{"compound": "Cd1 Cl4 Mg1", "space_group": "C2/m", "system": "ultrathin sheet, thickness of 2 layers", "method": "PBE+D3(BJ)", "electron affinity [eV]": 3.8}
{"compound": "S5 Se3 Sn4", "space_group": "Cm", "system": "Sn-site Bi (Bi_{Sn}) (next to 4 S and 2 Se), 12.5% Bi doping", "method": "DFT-PBEsol", "theoretical E_LUMO − E_HOMO [eV]": 0.000}
{"compound": "Mg4 Se1 Te3", "space_group": "P3m1", "system": "(11-20) face, film thickness 6.8 Å", "method": "DFT-PBE", "valence band maximum below the vacuum level [eV]": 5.8}
{"compound": "H2 O6 P2 Zr1", "space_group": "P-3m1", "system": "ultrathin sheet, thickness of 2 layers", "method": "DFT (LDA)", "cleavage energy Ecl [J/m2]": 0.2}
{"compound": "aluminum vanadate", "space_group": "P6_3mc", "system": "Al-site Pb (Pb_{Al}), 1 out of 6", "method": "hybrid DFT (HSE06)", "theoretical largest energy gap near the Fermi level [eV]": 2.735, "theoretical E_LUMO − E_HOMO [eV]": 1.260, "net spin magnetic moment per cell [μ_B]": 1, "largest on-site spin moment [μ_B]": 0.232}
{"compound": "hafnium titanate", "space_group": "Pc", "method": "hybrid DFT (HSE06)", "theoretical electronic band gap [eV]": 4.5, "measured": "HfTiO4 (orthorhombic, Pbcn): optical gap = 3.42 eV (nanostructure, nanocrystalline sputtered film, allowed indirect transition, optical transmission)"}
{"compound": "C1 N1 Ti1 V1", "space_group": "R3m", "system": "Ti-site Sn (Sn_{Ti}), 25% Sn doping", "method": "LAK", "density of states N(E) averaged over approximately EF ± 0.4 eV [states/eV per atom]": 0.460}
{"compound": "Al2AsP", "space_group": "P3m1", "system": "(11-20) surface, 3.9 Å film", "method": "DFT (LDA)", "valence band maximum below the vacuum level [eV]": 6.0}
{"compound": "Pb2 W1", "space_group": "P6_222", "method": "DFT-PBE", "volume [Å3/atom]": 23}
{"compound": "Al2 C1 S1", "space_group": "R3m", "system": "(11-20) face, film thickness 6.9 Å", "method": "PBE0@PBE", "theoretical electronic band gap [eV]": 2.7}
{"compound": "Ge4 S1 Se1 Te2", "space_group": "Pm", "system": "ultrathin sheet, 1-layer", "method": "DFT (r2SCAN)", "remark": "doubtful", "electron affinity [eV]": 3.7}
{"compound": "Au1 Cu1 Ni4 Sn2", "space_group": "R-3m", "system": "Ni-site Fe (Fe_{Ni}) (next to 1 Au, 3 Cu, 6 Ni and 4 Sn), 25% Fe doping", "method": "AM05", "density of states N(E) averaged over approximately EF ± 0.4 eV [states/eV per atom]": 0.760, "electron spin polarization in an energy window around EF [%]": -36.09, "net spin magnetic moment per cell [μ_B]": 2.267, "largest on-site spin moment [μ_B]": 2.179}
{"compound": "alpha′-CoFe", "system": "(110) face, film thickness 9.9 Å", "method": "vdW-DF", "theoretical electronic band gap [eV]": 0.0, "measured": "bulk CoFe (phase not stated): band gap = 0 eV (metallic, no gap)"}
{"compound": "sodium lanthanum titanate", "space_group": "I-42m", "system": "Na-site Li (Li_{Na}), 1 out of 4", "method": "DFT (r2SCAN)", "cell length a [Å]": 5.422, "c [Å]": 7.807, "average distance from the dopant site to its 12 nearest neighbors [Å]": 2.728, "ΔV_atom/V_atom [%]": -0.445}
{"compound": "lithium gallium telluride", "space_group": "R3m", "system": "(11-20) face, film thickness 4.3 Å", "method": "DFT-PBEsol", "electron affinity [eV]": 3.7}
{"compound": "OI-hafnium oxide", "system": "(001) face, film thickness 15.1 Å", "method": "hybrid DFT (HSE06)", "electron affinity [eV]": 3.4, "measured": "HfO2 (phase not stated): electron affinity = 2.7 eV"}
{"compound": "Al3 Cu1", "space_group": "Pm-3m", "system": "(111) face, film thickness 11.2 Å", "method": "DFT-PBEsol", "mean nearest-neighbour distance [Å]": 2.661, "height difference between the highest and lowest nuclei in the film [Å]": 8.911, "minimum nearest-neighbour distance [Å]": 2.616}
{"compound": "Hf2ZrCN2", "space_group": "Imm2", "system": "(010) surface, 9.1 Å film", "method": "DFT-PBEsol", "surface formation energy [J/m2]": 1.7}
{"compound": "S3 Se1 Sn2", "space_group": "P3m1", "system": "Se-site Sb (Sb_{Se}), 1 out of 4", "method": "DFT (LDA)", "substitutional energy [eV]": 1.4}
{"compound": "Ga2 S2 Te1", "space_group": "P1", "method": "DFT-PBE", "mass density [g/cc]": 4.072, "mean nearest-neighbour distance [Å]": 2.371, "cell length a [Å]": 6.729, "b [Å]": 7.150, "c [Å]": 7.300, "average distance between S and its 2 nearest neighbours [Å]": 2.333}
{"compound": "Mo1 Si8 V1 W2", "space_group": "P-1", "method": "DFT (r2SCAN)", "remark": "doubtful: it includes the strain energy of another functional's geometry", "formation enthalpy [eV atom⁻¹]": -0.4}
{"compound": "L12 CuAu3", "system": "(111) face, film thickness 6.9 Å", "method": "DFT-PBEsol", "surface formation energy [J/m2]": 1.1}
{"compound": "niobium iron antimonide", "space_group": "F-43m", "system": "Nb-site Zr (Zr_{Nb}), 1 out of 8", "method": "MACE-MPA-0 (machine-learned potential)", "substitutional energy [eV]": -0.5}
{"compound": "Mo1 S4 W1", "space_group": "Pmmn", "system": "ultrathin sheet, 1-layer", "method": "HSEsol", "theoretical electronic band gap [eV]": 2.4, "measured": "Mo1 S4 W1 (alloy, P63/mmc): optical gap = 1.87 eV (1 layer, reflectance contrast at room temperature)"}